DFT results

formula  symmetry  system  functional  remark  result  observed
InAlPb$_{2}$ intermetallic  P4/mmm  -  r2SCAN meta-GGA  without LO-TO splitting  highest zone-center phonon frequency 179 cm-1  -
antifluorite potassium oxide  -  -  r2SCAN meta-GGA  -  volume 21.6 Å³/atom  volume = 22.22 Å³/atom (diffraction)
rubidium thallium indium chloride (RbTlIn$_{2}$Cl$_{4}$)  P2/m  under biaxial strain of +2.4% in the (010) plane  r2SCAN meta-GGA  -  longest distance from In to its first shell of neighbours 3.306 Å; strain normal to the (010) plane -2.715 %  -
TaMo2Cu6Al3  Cmmm  -  DFT (PBEsol)  -  volume 13.2 Å³/atom  -
YNiGa$_{2}$ intermetallic  R$\bar{3}$m  -  PET-OMat-S (machine-learned potential)  -  shear modulus (Hill average) 44.04 GPa; Young's modulus (Hill average) 113.3 GPa; elastic constant C11 179.7 GPa; elastic constant C12 74.27 GPa; elastic constant C13 44.54 GPa; elastic constant C33 130.2 GPa  -
Nb$_{3}$VAu$_{4}$ intermetallic  I4/mmm  -  PET-OMat-S (machine-learned potential)  -  volume 17.3 Å³/atom  -
TaNbMo$_{2}$ intermetallic  Fm$\bar{3}$m  -  rMS-RPBEl  -  volume 16.6 Å³/atom  -
cesium rubidium mercury telluride (CsRbHgTe)  F$\bar{4}$3m  -  SCAN  -  volume 42.5 Å³/atom  -